First-principles data

Task: estimate the PBEsol result for In4PAsSb2 in R3m.
Answer: a-axis lattice constant 4.424 Å and unit cell dimension c 43.39 Å

When ZnTe (F-43m) is measured, the ionisation energy is 5.79 eV.
Task: estimate the HSE06@PBE result for the wurtzite ZnTe (10-10) surface in P63mc (11.1 Å thick).
Answer: VBM depth below vacuum 5.61 eV

Q: What does PBEsol give for B6P5N in P31m?
A: The cell volume per atom is 10.5 Å^3/atom.

Task: estimate the MACE-MPA-0 (machine-learned potential) result for HfZrCN in Pmn21.
Answer: cell volume per atom 12.3 Å^3/atom

Task: estimate the HSE06@PBE result for the Zn4S3Se (11-20) surface in P3m1 (9.5 Å thick).
Answer: VBM depth below vacuum 6.61 eV

Q: What does PBEsol give for a neutral silicon monovacancy (V_{Si}) in SnSiGe2 in R3m (cell size N_atoms = 28)?
A: The density of electronic states g(E) within roughly 0.4 eV on either side of the Fermi level is 0.216 states/eV per atom.

Q: What does PBEsol+D3(BJ) give for neutral antisite copper on the indium sublattice (Cu_{In}) in In2Cu in Fm-3m (Cu-rich limit, 24-atom supercell) (remark: doubtful: it includes the strain energy of another functional's geometry)?
A: The formation energy E_f is 1.18 eV.

As measured, GeSe (Pnma) has an electron affinity of 4.27 eV (ionisation energy less the band gap).
Task: estimate the rVV10 result for a sheet of alpha-GeSe in Pnma (4 layers).
Answer: electron affinity (EA) 3.85 eV

Q: What does r2SCAN give for PbSi3C3Sn in P3m1 (remark: doubtful: the k-mesh, or the interpolation on it, may be too coarse)?
A: The density of electronic states g(E) within roughly 0.2 eV on either side of the Fermi level is 0.180 states/eV per atom.

Q: What does r2SCAN give for tin-site indium (In_{Sn}) in HfSn2GeO8 in Immm (1 out of 4)?
A: The calculated widest gap in the density of states around E_F is 2.277 eV and the calculated ε(lowest unoccupied) − ε(highest occupied) is 0.000 eV.

Task: estimate the PBE result for hafnium at a substitutional site (Hf_{Ti}) (14-fold site) in Ti in Cmmm (+3% (10-10) epitaxial strain, dopant fraction 1/36).
Answer: density of electronic states g(E) within roughly 0.4 eV on either side of the Fermi level 1.210 states/eV per atom

In experiments on ZrSiS (P4/nmm), the volume is 16.86 Å³/atom (diffraction).
Task: estimate the PET-OMAD-S (machine-learned potential) result for ZrSiS in P4/nmm.
Answer: cell volume per atom 16.6 Å^3/atom